Calculated properties

r2SCAN predicts that AlP (space group P63, #173) has a theoretical direct band gap of 2.64 eV. Experimentally, AlP (F-43m) has a smallest direct gap of 3.62 eV (experimental value from Madelung's handbook).
r2SCAN+rVV10 predicts that the (111) surface of Cu3TiTe4 (space group P-43m) has a γ_surf of 0.6 J m⁻².
r2SCAN predicts that a ScTi2Mo2Tc2(0001) slab (space group R-3m, #166) has an electron work function of 3.5 eV.
r2SCAN predicts that Sc7Ti22TaW3N33 (space group Cm) has a bulk modulus B_0 of 277 GPa.
r2SCAN+rVV10 gives KNbSe2 (space group P-6m2, #187) an E_f of -1.2 eV/atom.
r2SCAN+rVV10 gives Pd3AuNb2Te12 (space group Pm, #6) a D_calc of 7.96 g/cm^3, an E_compound − E_competing phases of 55 meV atom⁻¹, an E_coh per atom of 3.70 eV/atom and a D(E_F) of 0.54 per eV per atom.
r2SCAN gives a Ba2Pd3PtTl2In2(110) slab (space group C2, #5) a γ_surf of 0.7 J m⁻².
r2SCAN predicts that a NaTi4S8(210) slab (space group F-43m, #216) has an electron work function of 5.5 eV.
r2SCAN gives Mo35C4 (space group I4/mmm) a mean atomic volume of 15 Å³ per atom.
r2SCAN gives MgIn10Se8S8 (space group R-3m, #166) a D_calc of 5.12 g/cm^3, an E_compound − E_competing phases of 38 meV atom⁻¹ and an E_coh per atom of 3.33 eV/atom.
r2SCAN gives FeCo2C (space group P-3m1, #164) a maximum local magnetic moment of 2.84 μ_B, a magnetization of 0.00 T, a spin polarization ratio at the Fermi energy (absolute value) of 0.00 % and a FM stabilisation energy against the most favourable competing order of -23 meV per magnetic atom.
optB86b-vdW predicts that BiO(NO3) (space group P21/c) has a mean atomic volume of 14 Å³ per atom.
r2SCAN predicts that Cu2Al3 (space group P-3m1) has a √⟨v_F²⟩ of 10.67 10⁵ m/s.
r2SCAN predicts that NaNb8O14 (space group Pbam, #55) has a theoretical band gap of 0.0 eV.
r2SCAN, against HSE06's band edges predicts that the Ag(Ba) defect in BaGe2O5 (space group Cmce, #64) has a deepest defect transition level, from the nearer of the VBM and CBM of 1.52 eV and an Ag acceptor ionization energy of 1.52 eV.
r2SCAN predicts that a dilute O solute in Sm5ZrN6 (space group P63/mmc) has a heat of solution of oxygen on the nitrogen sublattice of -7.30 eV, a heat of solution of oxygen on the nitrogen sublattice at the solubility limit of -0.37 eV and a volume change per O atom substituting for N of -2.4 Å³.
r2SCAN gives Hf3Ru2Tl2 (space group I4/mmm, #139) a mean atomic volume of 20 Å³ per atom.
r2SCAN predicts that Lu2HfO4Se (space group R-3m) has a D_calc of 9.90 g/cm^3, an E_compound − E_competing phases of 55 meV atom⁻¹ and an E_coh per atom of 7.08 eV/atom.
r2SCAN gives a ZrCuGe2(101) slab (space group P4/nmm, #129) a γ_surf of 1.7 J m⁻².
r2SCAN predicts that Sr3LaAl2Ta2O12 (space group Pn-3m, #224) (remark: the magnetic order is undecided) has a magnetization M of 0.0 μB/atom.
PBEsol predicts that In2S3 (space group R-3c) has a bulk modulus B_0 of 80 GPa. Experiment gives In2S3 (I41/amd) a bulk modulus of 57 GPa (powder, 300 K, synchrotron X-ray diffraction in a diamond anvil cell).
r2SCAN predicts that BaMn4O8 (space group I4/m, #87) has a shear modulus G of 62 GPa and a Young's modulus of 167 GPa.
HSE06 predicts that MgAl2O4 (space group Cmcm) has a magnetization M of 0.0 μB/atom.
r2SCAN gives a ZnSiP2(320) slab (space group Pna21, #33) (remark: may be polar) a γ_surf of 0.9 J m⁻².